DFT results

Within HSE06 with spin-orbit coupling where it matters, over all directions, P4S6 (F-43m) is found to have a conduction-band effective mass of 0.60 m0.
Within HSE06+D3, GaSbTe (R-3m) is found to have a magnetic moment of 0.00 μ_B/atom.
Within DFT-r2SCAN, Ba2SiSb4 (I-42d) (temperature: 300) is found to have a lattice contribution to the c-axis thermal conductivity at 300 K from Boltzmann transport theory at the r2SCAN level of 0.55 W/m·K.
zinc-blende ZnS was studied in DFT-HSE06, where its magnetic moment equals 0.00 μ_B/atom.
Within r2SCAN+rVV10, Ag3AuGa4Te8 (P1) (temperature: 300) is found to have a max. principal κL (300 K, BTE, r2SCAN) of 0.47 W/m·K, an isotope-pure κph at T = 300 K, averaged over directions (BTE, r2SCAN) of 0.44 W/m·K, a four-phonon contribution to the total scattering rate of heat-carrying phonons at 300 K (BTE, r2SCAN) of 27.4 %, a mean free path above which phonons carry half of the heat at 300 K (Boltzmann transport, r²SCAN) of 5.2 nm, a κL along a at 300 K (BTE, r2SCAN) of 0.45 W/m·K and a lattice thermal conductivity along the b axis at 300 K (BTE, r2SCAN) of 0.39 W/m·K.
Within DFT-r2SCAN, RuRh3Al4 (Im-3m) is found to have an incompressibility of 219 GPa.
Bi2SnS4 (R-3m) was studied in r2SCAN+rVV10, where its incompressibility equals 39 GPa.
Within DFT-r2SCAN, the (101) surface of CaAg2Si2 (Pmma) is found to have a workfunction of 3.20 eV.
a Ba2LaGaSe5(110) slab (Ima2) was studied in DFT-r2SCAN, where its surface energy γ equals 0.53 J m-2.
Within r2SCANh, PbBiTe4 (R-3m) is found to have a formation energy per atom of -0.24 eV per atom.
ordered Sn0.5Ge0.5Te (R3m) (temperature: 300, bands: hse06, carriers: electrons, doping: 19) was studied in strained cells' stresses (r2SCAN+rVV10), where its P-wave modulus M as provided to AMSET equals 68 GPa.
Within Boltzmann equation in PET-MAD, on a structure that the potential relaxed and DFT didn't, TlNi3ScHf3Te8 (P3m1) (temperature: 300) is found to have a wave-like tunneling fraction of κL at 300 K from the Boltzmann transport equation with a machine learning potential of 9.68 %, a four-phonon scattering rate normalized to the total rate for heat-carrying phonons at 300 K (BTE with MLP force constants) of 8.3 %, a mean free path above which phonons carry half of the heat at 300 K (Boltzmann transport, machine-learned potential) of 22.3 nm, a κ_lat (a axis, 300 K, MLIP-BTE) of 1.17 W/m·K, a b-axis lattice thermal conductivity at 300 K (machine-learned interatomic potential, phonon BTE) of 1.17 W/m·K and a c-axis phonon thermal conductivity κph at T = 300 K (Boltzmann transport equation, MLFF) of 0.12 W/m·K.
NbCuGaAl (Pmmm) was studied in DFT-r2SCAN, where its crystallographic density Dx equals 7.16 g cm⁻³, its energy above the convex hull of competing phases equals 29 meV/atom, its atomization energy per atom equals 4.55 eV per atom and its DOS at the Fermi level equals 0.22 per eV per atom.
Within DFT-r2SCAN, the (001) surface of CaSnBi2 (I-42d) (remark: perhaps lowered by a distortion) is found to have a surface energy γ of 0.20 J m-2.
Within DFT-r2SCAN, a Mg2AsI3Br4(0001) slab (P-3) is found to have a surface energy γ of 0.02 J m-2.
Within HSE06+TS (on r2SCAN+rVV10's structures), Mg2Hg2Te3I2 (I-4m2) (scheme: MBD-FI, parts: layers) is found to have a HSE06+TS exfoliation energy of 13.2 meV/Å^2.
Within phonons at Γ and the response to a field (r2SCAN), RbCu2TaTe4 (Pma2) (temperature: 300, bands: hse06, carriers: electrons, doping: 19) is found to have a static dielectric constant εs (AMSET input) of 7.3 and an effective polar phonon frequency in energy units of 10 meV.
Within DFT-r2SCAN, Ti3SiC3 (P6_3mc) is found to have a crystallographic density Dx of 4.43 g cm⁻³, an atomization energy per atom of 6.69 eV per atom and a DOS at the Fermi level of 0.367 per eV per atom.
The (100) surface of Ag2PtO3 (C2/m) was studied in DFT-r2SCAN, where its surface energy γ equals 0.65 J m-2.
Within PBEsol, with the gap widened to HSE06's, Ba3BiN (P6_3/mmc) (carriers: holes) is found to have an electronic part of the relative permittivity after widening the bandgap to that of HSE06 of 10.4 and a static relative permittivity εr with the bandgap opened to match HSE06 of 38.3.
Ag3AsO4 (Pmn2_1) was studied in DFT-HSE06, where its computed E_gap equals 1.57 eV. Measurements on Ag3AsO4 (P-43n) find a band gap of 1.6 eV (powder).
CaCoTi2O6 (P4_2/nmc) was studied in r2SCAN+U, with PBEsol+U's ε∞, where its top of the phonon spectrum at Γ with the LO–TO correction applied equals 780 cm-1 and its largest principal refractive index equals 2.67.
Within vdW-DF-cx, ScSbS3 (R3m) is found to have an atomic volume of 22.2 Å3/atom.
Within r2SCAN+rVV10, cinnabar-type HgSe (P3_221) is found to have an atomic volume of 26.1 Å3/atom. When HgSe (F-43m) is measured, the volume is 28.07 Å³/atom (diffraction).